LaRhNiSnSb (space group P4/nmm) by GGA-PBEsol -> elastic constant C44 61.59 GPa, VRH Poisson's ratio 0.312, longitudinal sound velocity vl (polycrystalline) 4.572 km/s, transverse acoustic velocity vT in polycrystalline form 2.389 km/s, Debye temperature derived from elastic moduli 292.6 K
Pt2Si (space group I4/mmm) by PET-OMat-S (machine-learned potential) -> elastic constant C44 54.15 GPa, VRH Poisson's ratio 0.369, longitudinal sound velocity vl (polycrystalline) 4.396 km/s, transverse acoustic velocity vT in polycrystalline form 2.004 km/s, Debye temperature derived from elastic moduli 268.4 K
ScPd2In7 (space group I4/mmm) by SevenNet-0 (machine-learned potential) -> elastic constant C44 7.09 GPa, VRH Poisson's ratio 0.436, longitudinal sound velocity vl (polycrystalline) 3.100 km/s, transverse acoustic velocity vT in polycrystalline form 1.046 km/s, Debye temperature derived from elastic moduli 124.7 K
Cu₃ScAl₂SiSe₈ (space group P4̄) by PET-OMat-S (machine-learned potential) -> elastic constant C44 26.53 GPa, max. Γ phonon freq. (computed cell) 404.7 cm⁻¹, mixing energy relative to Cu₃Sc₃SiSe₈ and Cu₃Al₃SiSe₈ in the P4̄ structure 4.257 meV/atom, VRH Poisson's ratio 0.326, longitudinal sound velocity vl (polycrystalline) 4.147 km/s, transverse acoustic velocity vT in polycrystalline form 2.108 km/s
Co₄PdNi (space group P3m1) by EAM (force field) -> elastic constant C44 52.73 GPa, VRH Poisson's ratio 0.350, longitudinal sound velocity vl (polycrystalline) 5.182 km/s, transverse acoustic velocity vT in polycrystalline form 2.488 km/s, Debye temperature derived from elastic moduli 365.3 K
MgSc₂SnO₆ (space group P3̄m1) by rigid-ion Morse (force field) -> elastic constant C44 15.76 GPa, VRH Poisson's ratio 0.420, longitudinal sound velocity vl (polycrystalline) 6.573 km/s, transverse acoustic velocity vT in polycrystalline form 2.437 km/s, Debye temperature derived from elastic moduli 353.7 K
MnFe₃Ni (space group R3m) by MEAM (force field) -> elastic constant C44 40.66 GPa, VRH Poisson's ratio 0.364, longitudinal sound velocity vl (polycrystalline) 5.434 km/s, transverse acoustic velocity vT in polycrystalline form 2.514 km/s, Debye temperature derived from elastic moduli 370.8 K
V4ZnAlC2 (space group P-6m2) by PET-OMat-S (machine-learned potential) -> elastic constant C44 113.7 GPa, VRH Poisson's ratio 0.220, longitudinal sound velocity vl (polycrystalline) 7.325 km/s, transverse acoustic velocity vT in polycrystalline form 4.389 km/s, Debye temperature derived from elastic moduli 631.1 K
ScAgTe₂ (space group P3̄m1) by PET-MAD-S 1.6+D3(BJ) (machine-learned potential) -> elastic constant C44 10.85 GPa, VRH Poisson's ratio 0.396, longitudinal sound velocity vl (polycrystalline) 3.402 km/s, transverse acoustic velocity vT in polycrystalline form 1.414 km/s, Debye temperature derived from elastic moduli 161.3 K
Cd2Hg2ZnTe5 (space group I-4m2) by GGA-PBEsol -> elastic constant C44 21.59 GPa, VRH Poisson's ratio 0.340, longitudinal sound velocity vl (polycrystalline) 3.083 km/s, transverse acoustic velocity vT in polycrystalline form 1.516 km/s, Debye temperature derived from elastic moduli 158.1 K
VWMoRu (space group F4̄3m) by GGA-PBEsol -> elastic constant C44 115.0 GPa, VRH Poisson's ratio 0.318, longitudinal sound velocity vl (polycrystalline) 5.969 km/s, transverse acoustic velocity vT in polycrystalline form 3.084 km/s, Debye temperature derived from elastic moduli 423.0 K
Mn₃Fe₄ (space group R3m) by MEAM (force field) (remark: not the ground state) -> elastic constant C44 33.69 GPa, VRH Poisson's ratio 0.377, longitudinal sound velocity vl (polycrystalline) 5.265 km/s, transverse acoustic velocity vT in polycrystalline form 2.339 km/s, Debye temperature derived from elastic moduli 342.7 K
CaLa₄Te₅ (space group I4/mmm) by PET-MAD-S 1.6 (machine-learned potential) -> elastic constant C44 9.66 GPa, VRH Poisson's ratio 0.319, longitudinal sound velocity vl (polycrystalline) 3.669 km/s, transverse acoustic velocity vT in polycrystalline form 1.893 km/s, Debye temperature derived from elastic moduli 195.8 K
TaTiWMo₅ (space group P4₂/mmc) by MACE-MPA-0 (machine-learned potential) -> elastic constant C44 74.59 GPa, max. Γ phonon freq. (computed cell) 263.0 cm⁻¹, mixing energy relative to TaW₂Mo₅ and TaTi₂Mo₅ in the P42/mmc structure -33.77 meV/atom, VRH Poisson's ratio 0.340, longitudinal sound velocity vl (polycrystalline) 5.964 km/s, transverse acoustic velocity vT in polycrystalline form 2.937 km/s
PuSe (space group Fm3̄m) by rVV10 -> elastic constant C44 17.49 GPa, maximum spin magnetic moment on a single atom 5.184 μB, VRH Poisson's ratio 0.271, longitudinal sound velocity vl (polycrystalline) 3.256 km/s, transverse acoustic velocity vT in polycrystalline form 1.824 km/s, Debye temperature derived from elastic moduli 203.1 K
CoSb₂O₆ (space group P3̄1m) by MACE-MPA-0 (machine-learned potential) (remark: not the ground state) -> elastic constant C44 45.35 GPa, VRH Poisson's ratio 0.297, longitudinal sound velocity vl (polycrystalline) 5.749 km/s, transverse acoustic velocity vT in polycrystalline form 3.091 km/s, Debye temperature derived from elastic moduli 446.6 K
TiPdIn (space group P6̄2m) by MACE-MPA-0 (machine-learned potential) -> elastic constant C44 38.02 GPa, VRH Poisson's ratio 0.350, longitudinal sound velocity vl (polycrystalline) 4.381 km/s, transverse acoustic velocity vT in polycrystalline form 2.105 km/s, Debye temperature derived from elastic moduli 270.3 K
MnGaSi (space group I4/mmm) by PET-OMat-S (machine-learned potential) -> elastic constant C44 61.91 GPa, VRH Poisson's ratio 0.269, longitudinal sound velocity vl (polycrystalline) 5.989 km/s, transverse acoustic velocity vT in polycrystalline form 3.366 km/s, Debye temperature derived from elastic moduli 466.8 K
Ru₃Ni (space group P6̄m2) by SevenNet-0 (machine-learned potential) -> elastic constant C44 45.11 GPa, VRH Poisson's ratio 0.413, longitudinal sound velocity vl (polycrystalline) 5.582 km/s, transverse acoustic velocity vT in polycrystalline form 2.148 km/s, Debye temperature derived from elastic moduli 309.4 K
Sr₈AsP₅ (space group I4̄) by PET-MAD-S 1.6 (machine-learned potential) -> elastic constant C44 17.63 GPa, VRH Poisson's ratio 0.278
Hf₂Ta₂NbC₅ (space group I4/mmm) by SevenNet-l3i5 (machine-learned potential) -> elastic constant C44 135.6 GPa, VRH Poisson's ratio 0.253, longitudinal sound velocity vl (polycrystalline) 6.371 km/s, transverse acoustic velocity vT in polycrystalline form 3.664 km/s, Debye temperature derived from elastic moduli 532.2 K
Hf₂FePdSb₂ (space group I4̄2d) by PET-OMat-S (machine-learned potential) -> elastic constant C44 67.44 GPa, max. Γ phonon freq. (computed cell) 250.6 cm⁻¹, VRH Poisson's ratio 0.285, longitudinal sound velocity vl (polycrystalline) 4.621 km/s, transverse acoustic velocity vT in polycrystalline form 2.532 km/s, Debye temperature derived from elastic moduli 309.8 K
TiV₂Cr (space group P4/mmm) by PET-OMat-S (machine-learned potential) (remark: doubtful: the cell is unstable against strain in DFT) -> elastic constant C44 11.34 GPa, VRH Poisson's ratio 0.423, longitudinal sound velocity vl (polycrystalline) 5.603 km/s, transverse acoustic velocity vT in polycrystalline form 2.044 km/s, Debye temperature derived from elastic moduli 287.8 K
TiFe₂Al₅ (space group I4/mmm) by MACE-MPA-0 (machine-learned potential) (remark: doubtful: it relaxed to a cell whose proportions differ from the given one's by over 8%) -> elastic constant C44 106.5 GPa, VRH Poisson's ratio 0.238, longitudinal sound velocity vl (polycrystalline) 7.397 km/s, transverse acoustic velocity vT in polycrystalline form 4.335 km/s, Debye temperature derived from elastic moduli 595.6 K
Co2Ni (space group I4/mmm) by PET-OMat-S (machine-learned potential) -> elastic constant C44 139.2 GPa, VRH Poisson's ratio 0.268, longitudinal sound velocity vl (polycrystalline) 5.772 km/s, transverse acoustic velocity vT in polycrystalline form 3.248 km/s, Debye temperature derived from elastic moduli 486.6 K
Sb₄Te₃SeBr₄ (space group P3m1) by MACE-MPA-0+D3(BJ) (machine-learned potential) -> elastic constant C44 9.12 GPa, max. Γ phonon freq. (computed cell) 188.5 cm⁻¹, mixing energy relative to SbTeBr and SbSeBr in the P3m1 structure 3.740 meV/atom, VRH Poisson's ratio 0.294
SrAuZn₂Sn (space group I4mm) by PET-OMat-S (machine-learned potential) -> elastic constant C44 15.25 GPa, VRH Poisson's ratio 0.376
HfTi₄C₅ (space group I4/m) by MACE-MPA-0 (machine-learned potential) -> elastic constant C44 169.8 GPa, VRH Poisson's ratio 0.198, longitudinal sound velocity vl (polycrystalline) 8.728 km/s, transverse acoustic velocity vT in polycrystalline form 5.356 km/s, Debye temperature derived from elastic moduli 797.9 K
Sb₂S₂Te (space group R3m) by SevenNet-0+D3(BJ) (machine-learned potential) -> elastic constant C44 9.40 GPa, VRH Poisson's ratio 0.377
wurtzite InSb (space group P6₃mc) by PET-OMAD-S+D3(BJ) (machine-learned potential) -> elastic constant C44 15.71 GPa, VRH Poisson's ratio 0.312, longitudinal sound velocity vl (polycrystalline) 3.352 km/s, transverse acoustic velocity vT in polycrystalline form 1.752 km/s, Debye temperature derived from elastic moduli 181.2 K [experimental value: InSb (F-43m): Poisson's ratio 0.298 (isotropic average of measured elastic constants), longitudinal speed of sound 3.7 km/s, transverse speed of sound 1.91 km/s (293 K); InSb (zincblende, F-43m): Debye temperature 203 K (300 K)]
CaCuBi (space group P4/nmm) by SevenNet-l3i5 (machine-learned potential) -> elastic constant C44 1.10 GPa, VRH Poisson's ratio 0.414, longitudinal sound velocity vl (polycrystalline) 2.423 km/s, transverse acoustic velocity vT in polycrystalline form 0.926 km/s, Debye temperature derived from elastic moduli 106.4 K
Zr₂Co₂Au (space group P4/mbm) by EAM (force field) (remark: doubtful: it relaxed to a cell whose proportions differ from the given one's by over 8%) -> elastic constant C44 72.30 GPa, VRH Poisson's ratio 0.396, longitudinal sound velocity vl (polycrystalline) 4.492 km/s, transverse acoustic velocity vT in polycrystalline form 1.864 km/s, Debye temperature derived from elastic moduli 243.8 K